{"compound": "Sb(SeO₃)F₃", "space_group": "C2/m", "method": "vdW-DF-cx", "V/N [Å³ per atom]": 16}
{"compound": "GaAlGe₂Se₂", "space_group": "R3m", "method": "r2SCAN+rVV10", "V/N [Å³ per atom]": 24}
{"compound": "CaHgSn2P2", "space_group": "P-3m1", "method": "DFT-r2SCAN", "V/N [Å³ per atom]": 26}
{"compound": "NaSr2IrO6", "space_group": "P21/c", "method": "DFT-r2SCAN", "V/N [Å³ per atom]": 13}
{"compound": "MgGe₃₀TcTe₃₂", "space_group": "Cm", "method": "r2SCAN+rVV10", "V/N [Å³ per atom]": 27}
{"compound": "Zn₃Ga₄Ge₃N₁₀", "space_group": "P2₁", "method": "DFT-HSE06", "V/N [Å³ per atom]": 11}
{"compound": "Rb4La4Ta6ReSbO28", "space_group": "P1", "method": "r2SCANh", "V/N [Å³ per atom]": 15}
{"compound": "V5Ge3", "space_group": "I4/mcm", "experiment": "V5Ge3 (P63/mcm): volume = 14.23 Å³/atom (diffraction)", "method": "DFT-r2SCAN", "V/N [Å³ per atom]": 14}
{"compound": "Pa₅N₇Te₃", "space_group": "P4/nmm", "method": "DFT-r2SCAN", "V/N [Å³ per atom]": 18}
{"compound": "C15 ScFe₂", "experiment": "volume = 14.53 Å³/atom (diffraction)", "method": "DFT-PBEsol", "V/N [Å³ per atom]": 13}
{"compound": "Pb₂O₃", "space_group": "R3c", "experiment": "Pb2O3 (P21/c): volume = 15.28 Å³/atom (diffraction)", "method": "r2SCAN+rVV10", "V/N [Å³ per atom]": 15}
{"compound": "OsTe2", "space_group": "Pa-3", "experiment": "volume = 21.81 Å³/atom (diffraction)", "method": "r2SCAN+rVV10", "V/N [Å³ per atom]": 22}
{"compound": "Ta₇IrGa₂", "space_group": "P2/m", "method": "DFT-r2SCAN", "V/N [Å³ per atom]": 17}
{"compound": "Sr₃In₂Ge₃O₁₂", "space_group": "Ia3̄d", "method": "r2SCAN+rVV10", "V/N [Å³ per atom]": 13}
{"compound": "Hf₃Ge", "space_group": "P4₂/n", "method": "DFT-r2SCAN", "V/N [Å³ per atom]": 20}
{"compound": "MgSi₄C₄O", "space_group": "P3m1", "method": "DFT-PBEsol", "V/N [Å³ per atom]": 10}